First-principles data

## trigonal CsCu$_3$S$_2$ in P-3m1
DFT-PBE results
static relative permittivity: 7.0

## zinc-blende ScN in F-43m, at 4.5 GPa
DFT-PBE results
static relative permittivity: 13.0
lab value: ScN (Fm-3m): static permittivity = 29.5 (film, spectroscopic ellipsometry)

## AlSb (aluminium antimonide)
DFT-PBEsol results
static relative permittivity: 13.2
lab value: static permittivity = 11 (zincblende)

## monoclinic SnBeS$_2$ in Cm
PBE+D3(BJ) results
static relative permittivity: 16.2

## monoclinic Sc$_4$In$_3$N$_7$ in C2/m, +2% [010] uniaxial strain
DFT-r2SCAN results
static relative permittivity: 46.6

## hexagonal ordered Ge$_{0.5}$Si$_{0.5}$C in P-6m2, (0001) plane strained biaxially by +1.5%, remaining dimensions unchanged
PBE+D3(BJ) results
static relative permittivity: 15.9

## cubic ordered Hf$_{0.75}$Ti$_{0.25}$O$_2$ in P-43m
DFT-PBEsol results
static relative permittivity: 31.1

## cubic C (carbon) in Fd-3m
DFT (LDA) results
static relative permittivity: 5.8
lab value: static permittivity = 5.5 (diamond)

## rhombohedral CdCl$_2$ (cadmium dichloride) in R-3m
PBE+D3(BJ) results
static relative permittivity: 7.0

## orthorhombic ordered Mg$_{0.25}$Cd$_{0.5}$Zn$_{0.25}$Se in Amm2, under uniaxial strain of -3.6% in the [100] direction, other dimensions fixed
DFT-PBEsol results
remark: doubtful
static relative permittivity: 9.6

## pyrite-type CdS$_2$, +3% [111] uniaxial strain
DFT-PBEsol results
static relative permittivity: 14.8

## tetragonal zinc(II) fluoride, +1.5% [001] uniaxial strain
DFT-PBE results
static relative permittivity: 8.5

## rhombohedral Al$_2$S$_3$ (dialuminum trisulfide) in R-3c, -1.5% (0001) biaxial strain
DFT-PBE results
static relative permittivity: 15.1

## tetragonal SrAgSF in P4/nmm, -1.2% [001] uniaxial strain
DFT-PBEsol results
remark: doubtful
static relative permittivity: 18.9

## Al2O3 in R-3
DFT-PBEsol results
static relative permittivity: 9.3
lab value: Al2O3 (R-3c): static permittivity = 9 (substrate ceramic, at 1 MHz)

## zinc blende boron monophosphide in F-43m, (001) plane strained biaxially by +2.25%, remaining dimensions unchanged
DFT-PBE results
static relative permittivity: 9.3
lab value: unstrained BP (F-43m): static permittivity = 11

## Pb2ZrTiO6 in Pmm2
DFT-PBE results
static relative permittivity: 143.3
lab value: PbZr0.5Ti0.5O3 (alloy): static permittivity = 1800

## wurtzite CdS in P63mc, +1.5% biaxial strain in the (0001) plane, other dimensions held
DFT-PBE results
remark: doubtful
static relative permittivity: 10.7
lab value: unstrained CdS (hexagonal, P63mc): static permittivity = 8.9 (single crystal)

## tetragonal HfO$_2$ (hafnium(IV) oxide) in P4$_2$/nmc, at 12 GPa
DFT-PBEsol results
remark: doubtful
static relative permittivity: 30.5
lab value: HfO2 (phase not stated) at ambient pressure: static permittivity = 25 (bulk value)

## MgCd2ZnS4 in P3m1
DFT-PBEsol results
static relative permittivity: 8.7

## cubic HfPtSi in F-43m
DFT-r2SCAN results
static relative permittivity: 17.9

## trigonal ordered Mg$_{0.5}$Cd$_{0.5}$S$_{0.5}$Se$_{0.5}$ in P3m1, -2.4% (10-10) biaxial strain
DFT-PBE results
static relative permittivity: 8.6

## tetragonal HgS4Sc2 in #111
DFT-PBE results
static relative permittivity: 13.5

## rhombohedral KInS$_2$ in R-3m, +1.5% (0001) biaxial strain
DFT-PBEsol results
static relative permittivity: 13.5